Calculated properties

Calculations on wurtzite BeO doped with 41.7% Mg on the cation sites (stress-free, Be₂₈Mg₂₀O₄₈ SQS supercell, one configuration) with HSE06 (remark: not checked against measurements) yield a lattice constant a of 2.980 Å and a lattice constant c of 4.571 Å.
With LDA, we obtain for wurtzite Al₀.₇₅Sc₀.₂₅N doped with 8.33% B on the cation sites (stress-free, Al₃₂Sc₁₂B₄N₄₈ SQS supercell, one configuration) (remark: not checked against measurements) a lattice constant a of 3.186 Å and a lattice constant c of 4.903 Å.
With r2SCAN, we obtain for LiNi2Sn (Fm-3m) (remark: the lattice has imaginary phonons at 295 K in one or more functionals) a lattice constant a of 5.9429 Å. Experimentally, it has a = 5.963 Å (diffraction).
With r2SCAN, we obtain for wurtzite AlN with Mg on 16.7% of the cation sites and Ti on 16.7% of the cation sites (stress-free, one quasi-random Al32Mg8Ti8N48 cell) (remark: not checked against measurements) a lattice constant a of 3.189 Å and a lattice constant c of 5.016 Å.